- RbO3Br (R3m): PBE atomic volume 19.8 Å³/atom
- NaCl, +1% [001] uniaxial strain: PBEsol atomic volume 22.0 Å³/atom [lab value: unstrained NaCl (Fm-3m): volume = 22.19 Å³/atom (diffraction)]
- BiInH6 (P4/mmm), 67% unlike-species pairs, P4/mmm ordering: PBE (remark: doubtful: it includes the strain energy of another functional's geometry) E − E(Fm-3m ordering) 4.647 meV per atom
- NaSbSeTe, 2D sheet, uniaxial Δa/a0 = -2.4%, with a the shortest lattice vector: rev-vdW-DF2 calculated Eg (direct) 0.559 eV
- 2H-WTe2 (P63/mmc), +1.6% biaxial strain in the (0001) plane: GLLB-SC calculated band-gap energy 1.15 eV [lab value: WTe2 (1T'): band gap = 0.06 eV (monolayer, film, epitaxial, approximate, spin-orbit gap, STS and ARPES)]
- eta2-AlCu (C2/m): PBE atomic volume 14.2 Å³/atom [lab value: volume = 14.03 Å³/atom (diffraction)]
- MgCo6P4 (P-6m2): LAK DOS near EF (about ±0.4 eV) 0.569 states/eV per atom
- Ti2W5 (Fmmm): PET-OMAD-S (machine-learned potential) lowest zone-centre optic mode frequency (negative when imaginary) 36.92 1/cm